DFT results

t-Te, neutral V_{Te}, 27 atoms per supercell, pure elements as reference | PBE+D3(BJ) (remark: doubtful) | formation energy 0.80 eV [experiment: Te (P3121): vacancy formation energy = 0.8 eV (single crystal, approximate, from quenched-in acceptor concentration attributed to vacancies, quenching)]
Fe3CoPtNi [P3m1] | DFT-LDA | mean density of states in a window of roughly ±0.4 eV centred on EF 0.989 states/eV per atom | spin polarisation near the Fermi level -7.16 % | largest local spin magnetic moment μ_spin 2.500 Bohr magnetons
SiO2 [C2], neutral O vacancy (site 5 of 5), 36-atom cell | DFT (PBEsol) | calculated widest band gap in the vicinity of the Fermi level 4.663 eV | calculated electronic gap between occupied and empty levels 4.663 eV [experiment: undoped SiO2 (quartz, P3121): band gap = 9.0 eV (approximate)]
Y3Si2I [P-3m1], (11-20) surface, t_film = 6.2 Å | DFT (PBEsol) | mean nearest-neighbor separation 2.838 angstrom | slab thickness between the outermost nuclei 4.417 angstrom | minimum interatomic distance 2.694 angstrom
AlInSc3N5 [I4mm], (110) surface, t_film = 4.5 Å | DFT (PBE) | ionization potential (IP) 3.81 eV
NbTaScYO8 [P2] | DFT (PBEsol) (remark: doubtful: it includes the strain energy of another functional's geometry) | mixing energy relative to YScTa2O8 and YScNb2O8 in the P2 structure 0.835 meV/atom
Li3As [Fm-3m] | TPSS (remark: doubtful: it includes the strain energy of another functional's geometry) | formation energy per atom -0.74 eV/atom [experiment: Li3As (P63/mmc): formation enthalpy = -340 kJ/mol, or -0.881 eV/atom]
NbTaO5 [Pm], neutral H_{i}, 28 atoms per supercell | DFT (PBE) (remark: doubtful) | largest local spin magnetic moment μ_spin 0.378 Bohr magnetons
NiCoGeSi [P21] | WC (remark: doubtful: it includes the strain energy of another functional's geometry) | formation energy per atom -0.39 eV/atom
PtPdF6 [R-3] | PET-MAD-S 1.6 (machine-learned potential) | formation energy per atom -1.42 eV/atom
Al2Ti [Cmmm], neutral V_{Al} (site 3 of 3), 36 atoms per supercell | r2SCAN meta-GGA | mean density of states in a window of roughly ±0.4 eV centred on EF 0.511 states/eV per atom
Ga2AsP [P-4m2], neutral P_{As}, 32 atoms per supercell | r2SCAN meta-GGA | calculated widest band gap in the vicinity of the Fermi level 1.361 eV | calculated electronic gap between occupied and empty levels 1.361 eV [experiment: undoped Ga2AsP (alloy, F-43m): band gap = 2.0 eV (300 K)]